First-principles data

* CsVWO6 (Cc, #9): HSEsol volume 14.2 Å³/atom
* TlCu4TeSe2 (P4/mmm, #123): DFT (r2SCAN) volume 20.4 Å³/atom
* Sn6Ge7Te10S3 (R3, #146): r2SCAN+rVV10 volume 28.0 Å³/atom
* stishovite (SiO2) (P42/mnm, #136): r2SCAN+U volume 7.8 Å³/atom; vs lab value: volume 7.77 Å³/atom (diffraction)